Q: What does SCAN give for rock-salt barium selenide in Fm-3m?
A: The calculated direct gap Eg,dir is 2.586 eV.
In experiments on it, the smallest direct gap is 3.66 eV (NaCl type, single crystal, 2 K, direct gap at X point).

Q: What does DFT (PBE) give for CsGa3 in I-4m2?
A: The mean atomic volume is 27 Å^3/atom.
Measurements on it find a volume of 26.96 Å³/atom (diffraction).